Simulation summary

Task: estimate the MACE-MPA-0 (machine-learned potential) result for Bi3Ca [Pm-3m].
Answer: atomic volume 31.4 A^3/atom

Task: estimate the PET-OMat-S+D3(BJ) (machine-learned potential) result for CoLiCsF4 [P4/mmm] (at p = 3 GPa).
Answer: atomic volume 15.3 A^3/atom

Task: estimate the r2SCAN meta-GGA result for Pd3Ni3GeSi2 [P-6] (at 16 GPa).
Answer: atomic volume 12.0 A^3/atom

Task: estimate the rVV10 result for Bi2Cu2PNCl2 [R3m] (at p = 1.5 GPa).
Answer: atomic volume 20.2 A^3/atom

Q: What does PET-OMat-S (machine-learned potential) give for Sn2PbSeTe2 [P3m1]?
A: The atomic volume is 32.1 A^3/atom.

Q: What does PET-OMAD-S (machine-learned potential) give for SnZrPb2O6 [Amm2]?
A: The atomic volume is 14.0 A^3/atom.

Task: estimate the PET-OMat-S (machine-learned potential) result for Co9WTaTi [P3m1] (-2.4% [0001] uniaxial strain).
Answer: atomic volume 11.5 A^3/atom

Q: What does GGA-PBE give for ordered GaTa0.5Nb0.5N2 [P-6m2] (P-6m2 chemical order, 20% hetero-pairs)?
A: The atomic volume is 10.5 A^3/atom.

Task: estimate the PBE+U result for Pb2V2O7 [Imma].
Answer: atomic volume 12.9 A^3/atom
In experiments on Pb2V2O7 (P21/c), the volume is 14.86 Å³/atom (diffraction).

Q: What does PET-OMat-S (machine-learned potential) give for HfV4N5 [I4/mmm] (at 3 GPa)?
A: The atomic volume is 9.4 A^3/atom.

Task: estimate the MACE-MPA-0 (machine-learned potential) result for Pt6MgCaO8 [Pm-3] ((110) plane strained biaxially by +3%).
Answer: atomic volume 12.6 A^3/atom

Q: What does PBE+D3(BJ) give for Ag2H2PCl [Pm] ((100) plane strained biaxially by -1%)?
A: The atomic volume is 17.3 A^3/atom.

Task: estimate the r2SCAN meta-GGA result for Ga4In3P2As5 [R3m].
Answer: atomic volume 24.4 A^3/atom

Q: What does SevenNet-l3i5+D3(BJ) (machine-learned potential) give for ordered Rb0.5Na0.5TaO3 [P4/mmm]?
A: The atomic volume is 12.9 A^3/atom.

Q: What does GGA-PBEsol give for ordered GeHf0.5Zr0.5O3 [P4mm]?
A: The atomic volume is 13.6 A^3/atom.

Task: estimate the MACE-MPA-0 (machine-learned potential) result for ZrHfN [Cmmm] (at p = 16 GPa).
Answer: atomic volume 14.8 A^3/atom